Computed values

| Formula | Symmetry | System | Theory | Remark | Result | observed |
|---|---|---|---|---|---|---|
| Au1 Ru5 | #123 | on the lattice of Pt5Au | WC | - | electronic density of states near the Fermi level (within about 0.2 eV) 1.256 states/eV per atom | - |
| As1 Mg1 P1 Si1 | #1 | P1 order with 58% unlike pairs | evGW@r2SCAN | - | calculated energy gap 1.89 eV | - |
| NaAg2YCl6 | R3 | - | GGA-PBEsol | - | hole effective mass m_h* harmonically averaged over directions 1.602 m0; VRH shear modulus G 7.09 GPa; isotropic Young's modulus in the Voigt–Reuss–Hill (VRH) scheme 19.89 GPa; elastic stiffness constant C11 43.46 GPa; elastic stiffness constant C12 29.45 GPa | - |
| Sc2 Sn1 Te4 | #160 | - | HSEsol | - | calculated energy gap 0.00 eV | - |
| TiVCrN3 | P3m1 | - | GGA-PBEsol | doubtful | electronic density of states near the Fermi level (within about 0.2 eV) 0.554 states/eV per atom; largest single-site spin moment (m_max) 2.117 μ_B | - |
| Si4 V1 | #229 | - | r²SCAN | - | Voigt-Reuss-Hill Poisson ratio ν_VRH 0.245; speed of sound (longitudinal, polycrystalline) 8.351 km/s; S-wave velocity of the polycrystalline material 4.856 km/s; θ_D^el 638.6 K | - |
| Mg2 Pb1 Se1 Te2 | #156 | at 2 GPa | GGA-PBEsol | - | cell volume per atom 32.6 Å³ per atom | - |
| Co5Cu2 | Immm | - | HSEsol | - | calculated energy gap 0.00 eV | - |
| MoAgCl6 | R-3 | - | GGA-PBEsol | - | bulk modulus B 24 GPa | - |
| Al2 Cd3 Sr1 | #191 | on the lattice of SrAg3Al2 | GGA-PBEsol | - | elastic stiffness constant C33 179.8 GPa; elastic stiffness constant C44 42.08 GPa; Voigt-Reuss-Hill Poisson ratio ν_VRH 0.298; speed of sound (longitudinal, polycrystalline) 4.760 km/s; S-wave velocity of the polycrystalline material 2.551 km/s; θ_D^el 311.8 K | - |
| aluminate sodalite Sr4Al6O12S | - | - | r²SCAN | - | bulk modulus B 90 GPa | - |
| C6 F4 I2 | #14 | at 1 GPa | r2SCAN+D3(BJ)-ATM+SOC | - | calculated energy gap 3.21 eV | - |
| Cd1 Li2 Te2 | #11 | at 1.5 GPa | GW (G₀W₀@HSE06) | - | calculated lowest direct bandgap 2.037 eV | - |
| Ba2 Ni3 O2 Sb2 | #139 | - | rMS-RPBEl | - | electronic density of states near the Fermi level (within about 0.2 eV) 0.501 states/eV per atom; spin polarisation in the vicinity of the Fermi level 9.24 % | - |
| Bi2 Pb1 Se2 Te2 | #10 | - | N12-SX | - | calculated energy gap 0.82 eV | - |
| O4 Sn3 | #14 | - | N12-SX | - | calculated energy gap 2.63 eV | O4 Sn3 (P21/c): band gap 2.46 eV (powder, nanostructure, UV-vis diffuse reflectance) |
| Cd1 O8 Si1 Zn5 | #71 | - | r²SCAN | - | calculated energy gap 1.30 eV | - |
| Se1 Te2 | #160 | - | HSE06+D3 | - | cell volume per atom 30.7 Å³ per atom | - |
| Mg2AgGaTe3Se | Cm | - | SevenNet-0 (machine-learned potential) | - | lowest optical-branch frequency at the BZ center (negative for an imaginary mode) 39.81 cm⁻¹ | - |
| Ca3SnNb2O9 | P-3m1 | - | AM05 | doubtful: it includes the strain energy of another functional's geometry | E_form -2.51 eV atom⁻¹ | - |
| LaAu2ZnSb | P4/nmm | - | GGA-PBEsol | - | calculated energy gap 0.00 eV | - |
| FeRh2Te4 | P-1 | - | HISS | - | electronic density of states near the Fermi level (within about 0.4 eV) 0.292 states/eV per atom; largest single-site spin moment (m_max) 2.754 μ_B | - |
| CrV2WN4 | P-6m2 | +3% uniaxial strain along [0001] | PBEsol+DMFT | - | max. long-lived d moment (PM state) 0.682 μ_B; max. instantaneous d moment 2.048 μ_B; quasiparticle mass renormalisation 1.404 | - |
| Nb1 O4 Ti1 | #119 | +4.5% shear strain between [100] and [001] | DFT-LDA | doubtful | energy relative to the unstrained structure 2.315 meV atom⁻¹; shear stress 1.397 GPa | - |
| SrMgSb | I4/mmm | - | r2SCAN+SOC | - | calculated energy gap 0.00 eV | - |
| As2 F12 Zn1 | #2 | at 3 GPa | rev-vdW-DF2 | - | cell volume per atom 11.5 Å³ per atom | - |
| As2 Ba3 In2 P2 | #8 | - | evGW@r2SCAN | - | calculated energy gap 0.78 eV | - |
| Ni2 O3 | #206 | - | DFT-LDA | doubtful | E_form -1.08 eV atom⁻¹ | Ni2 O3 (phase not stated): formation enthalpy -489.5 kJ/mol, or -1.015 eV/atom |
| tetragonal Mo2B | I4/mcm | -3% biaxial strain in the (100) plane | MACE-MPA-0 (machine-learned potential) | - | energy relative to the unstrained structure 38.52 meV atom⁻¹; mean biaxial stress (tension positive) -18.52 GPa | - |
| B1 In1 Sb2 | #156 | - | PET-OMat-S (machine-learned potential) | - | E_form 0.34 eV atom⁻¹ | - |
| Al1 Au1 Se4 Ti1 | #82 | - | SCAN | - | cell volume per atom 25.2 Å³ per atom | - |
| Ag1 In1 S2 | #166 | at 4 GPa | HSE | - | calculated lowest direct bandgap 0.912 eV | Ag1 In1 S2 (chalcopyrite, I-42d) at ambient pressure: band gap 1.91 eV (300 K, direct, photoconductivity) |